First-principles data

Formula  Space group  experiment  Method  Result
orthorhombic UO₃  Cmcm  -  r2SCAN+rVV10  shear modulus 25.7 GPa; Young's modulus 67.8 GPa
Ta2VO3  P4/mmm  -  DFT (PBE)  formation energy -2.0 eV per atom
orthorhombic Y₁₂Ni₄Cu₃  Immm  -  r2SCAN meta-GGA  magnetic moment 0.0 μB per atom
monoclinic Ca₂V₂O₇  C2/m  -  r2SCAN meta-GGA  volume 15 Å³ per atom
cubic KTaO₃  -  -  an optimally tuned hybrid (PBE-based, with a spin-orbit correction)  calculated excess of the least direct gap over the band gap, by the optimally tuned hybrid 0.56 eV
tetragonal RhPb₃  I4̄2m  -  DFT-LDA  formation energy 0.0 eV per atom
orthorhombic perovskite NaCoF₃  -  -  DFT (PBE)  density 3.78 g/cm³; energy above competing phases -13 meV/atom; cohesive energy 4.06 eV/atom
orthorhombic BaAu₂Se₂  Fmmm  -  PBEsol, harmonic  lowest optical phonon at Γ (negative if imaginary) by PBEsol 40 cm⁻¹; highest phonon at Γ without the LO shift by PBEsol 221 cm⁻¹; lowest phonon among the waves that double the cell (negative if imaginary) by PBEsol 21 cm⁻¹; most imaginary phonon (negative, or 0 if there is none) by PBEsol 0 cm⁻¹; top of the phonon spectrum by PBEsol 242 cm⁻¹; mean phonon frequency by PBEsol 96 cm⁻¹
orthorhombic CsRbO  Pnma  -  HSE06 hybrid DFT  calculated least direct gap 2.44 eV
Ba2Mg15Pd2  R-3m  -  r2SCAN meta-GGA  volume 25 Å³ per atom
rhombohedral AgPa(BO₃)₂  R3̄  -  r2SCAN meta-GGA  volume 13 Å³ per atom
farringtonite-type Co₃(PO₄)₂  -  ordered moment = 3.49 μB (single crystal, for Co, 4.2 K, single-crystal neutron diffraction)  r2SCAN+U  largest atomic moment 2.64 μB; magnetisation 0.00 T; lead of parallel spins over the best other order -6 meV per magnetic atom